Computed values

## MgZn2O3 in Cmc21, -0.8% uniaxial strain along [010]
rigid-ion Morse (force field) results
atomic volume: 11.8 Å3/atom

## cubic Cs₂CuF₆ in Fm3̄m, #225, -3% uniaxial deformation along [111]
PBE results
atomic volume: 20.9 Å3/atom
observed: unstrained Cs2CuF6 (Fm-3m): volume = 19.41 Å³/atom (diffraction)